Calculated properties

1. Cs2SiH6 in Fm-3m: OFR2 ΔHf -0.27 eV/atom
2. MgYPdAu in F-43m: LDA+SOC calculated energy band gap 0.00 eV
3. zinc indium sulfide Zn5In2S8 in I-4m2: r2SCAN meta-GGA lowest zone-center optical phonon frequency (negative if imaginary) 51.58 cm^-1, average lattice thermal conductivity at room temperature 9.812 W/m·K, in-plane (⊥ c) lattice thermal conductivity at room temperature 9.478 W/m·K, phonon thermal conductivity along the c-axis at room temperature 10.48 W/m·K, direction-averaged lattice contribution to the thermal conductivity at room temperature with every element isotopically pure 10.01 W/m·K
4. HfSnS2Te2 in P3m1: HSE06+D3(BJ) cell volume per atom 24.8 Å³/atom
5. potassium silver antimonide K3Ag3Sb2 in R-3m: r2SCAN meta-GGA density 4.566 g/cc, ⟨dNN⟩ 3.081 Å, a-axis length 6.153 Å, c 22.78 Å, average distance from the K site to its first coordination shell 3.848 Å
6. SiGe in P63mc, -0.5% biaxial strain in the (10-10) plane: Tersoff (force field) (remark: without LO-TO splitting) maximum zone-center phonon frequency (no LO-TO splitting) 452 cm^-1 [experiment: Si0.5Ge0.5 (diamond-type random alloy, Fd-3m): highest zone-centre phonon 490 cm⁻¹ (film, 300 K, Raman scattering)]
7. ordered Cd0.25Hg0.25Zn0.5Te in Cm: HSE06 hybrid DFT a-axis length 14.87 Å, b 4.482 Å, c 7.798 Å, density 6.186 g/cc, ⟨dNN⟩ 2.706 Å, cell angle beta (conventional cell) 99.79 deg
8. AlAs in P42/mnm: DFT-LDA cell volume per atom 23.5 Å³/atom [experiment: AlAs (F-43m): volume 22.67 Å³/atom (diffraction)]
9. Ti3O in R-3c, on the lattice of Zr3O: DFT (PBEsol) lowest zone-center optical phonon frequency (negative if imaginary) 87.34 cm^-1
10. Cr-W compound Cr3W5 in Im-3m: PET-OMat-S (machine-learned potential) incompressibility 270 GPa
11. Na2LaScSeS3 in Pm: r2SCAN50 cell volume per atom 23.4 Å³/atom
12. RaSrSTe in R3m, on the lattice of BaSrSTe: r2SCAN meta-GGA lowest zone-center optical phonon frequency (negative if imaginary) 73.65 cm^-1, average electronic part of the relative permittivity 5.007, directionally averaged long-wavelength refractive index 2.238, double refraction (ne − no) -0.001